At the DD-RSH-CAM level, monoclinic AlLiSiGeO6 in P2 shows a computed band gap of 9.1 eV. According to hybrid DFT (HSE06), a (010)-oriented monoclinic MnAg3F7 surface in Cm (film thickness 7.1 Å) has a computed band gap of 2.9 eV. According to hybrid DFT (HSE06), the (100) surface of BaPtGa in P4/nmm (4.6 Å film) has a computed band gap of 0.0 eV. At the BEEF-vdW level, the (110) surface of ZrPd4Zn5 in P4/mmm (4.3 Å film) shows a computed band gap of 0.0 eV. According to SOGGA, a (100)-oriented monoclinic AlAg2Co3 surface in C2/m (film thickness 8.1 Å) has a computed band gap of 0.0 eV. According to hybrid DFT (HSE06), tetragonal CdF2 in P42/mnm has a computed band gap of 5.0 eV. Measurements on CdF2 (Fm-3m) find a band gap of 8.0 eV (approximate value). According to HSE12s, the (10-10) surface of Mo2PtC in P-3m1 (10.0 Å film) has a computed band gap of 0.0 eV. At the hybrid DFT (HSE06) level, monoclinic Y2Se3 in C2/c shows a computed band gap of 2.2 eV. At the hybrid DFT (HSE06) level, a (100)-oriented tetragonal InNi2Pu2 surface in P4/mbm (film thickness 7.1 Å) (remark: not the ground state) shows a computed band gap of 0.0 eV. According to TM, a (11-20)-oriented rhombohedral RhHf3S6 surface in R-3 (film thickness 12.1 Å) has a computed band gap of 0.0 eV. According to hybrid DFT (HSE06), a (010)-oriented monoclinic In2HgCu2S5 surface in Cm (film thickness 7.9 Å) has a computed band gap of 1.5 eV. According to HISS+SOC, a (10-10)-oriented hexagonal Al3PtY3Ge2 surface in P-62m (film thickness 12.0 Å) has a computed band gap of 0.0 eV. According to BEEF-vdW, the (010) surface of MgZn2O3 in Cc (4.8 Å film) has a computed band gap of 1.9 eV. Experiment gives MgZn2O3 (alloy, P63mc) a band gap of 3.99 eV (film, optical transmission). At the TASK level, a (001)-oriented tetragonal In4Rh surface in P4/mmm (film thickness 12.0 Å) shows a computed band gap of 0.0 eV. At the HSE12 level, monoclinic RhPoBr in C2/m shows a computed band gap of 1.5 eV. According to hybrid DFT (HSE06), orthorhombic Pd2Nb in Fmmm has a computed band gap of 0.0 eV. According to HSE12, a (100)-oriented monoclinic Rb5Cl4I surface in C2/m (film thickness 13.7 Å) has a computed band gap of 4.4 eV. At the PBEsol+DMFT level, a (11-20)-oriented rhombohedral CoVSi surface in R-3m (film thickness 5.6 Å) shows a computed band gap of 0.0 eV. According to hybrid DFT (HSE06), CoNi2Zn in I4/mmm has a computed band gap of 0.0 eV. At the PBEsol+DMFT level, a (100)-oriented tetragonal MnBaPF surface in P4/nmm (film thickness 5.9 Å) shows a computed band gap of 0.5 eV. At the DFT (r2SCAN) level, a (100)-oriented monoclinic Pd5Se surface in C2/m (film thickness 11.5 Å) shows a computed band gap of 0.0 eV. At the DFT-PBEsol level, a (110)-oriented tetragonal AgPd2Hf surface in P4/mmm (film thickness 12.0 Å) shows a computed band gap of 0.0 eV. At the DFT-PBEsol level, the (101) surface of Pd4Ag3 in I4/mmm (8.3 Å film) shows a computed band gap of 0.0 eV. At the r2SCAN+SOC level, a (11-20)-oriented rhombohedral YLaP2 surface in R-3m (film thickness 10.2 Å) shows a computed band gap of 0.0 eV. According to HSE06+D3(BJ), a sheet of Ta7Se12 in C2/m (2 layers) has a computed band gap of 0.0 eV. At the HLE17 level, a (100)-oriented orthorhombic Zn2BeSSe2 surface in Imm2 (film thickness 5.7 Å) shows a computed band gap of 3.0 eV. At the HISS+SOC level, a (100)-oriented monoclinic SnRhTe surface in P21/c (film thickness 11.8 Å) shows a computed band gap of 0.4 eV. According to DFT-PBEsol, a (110)-oriented tetragonal ZnAuZr2 surface in P4/mmm (film thickness 4.4 Å) has a computed band gap of 0.0 eV. At the DFT-PBEsol level, the (001) surface of V4AgS8 in I-4m2 (4.8 Å film) shows a computed band gap of 0.0 eV. At the mBEEF level, the (110) surface of MgZrPtAg in F-43m (4.6 Å film) shows a computed band gap of 0.0 eV. According to SCAN+rVV10, rhombohedral Ta4SeS7 in R3m has a computed band gap of 0.0 eV. According to hybrid DFT (HSE06), a (110)-oriented orthorhombic GaInSb2 surface in Pmc21 (film thickness 11.6 Å) has a computed band gap of 1.1 eV. Experimentally, bulk Ga0.5In0.5Sb (alloy, F-43m) has a band gap of 0.34 eV.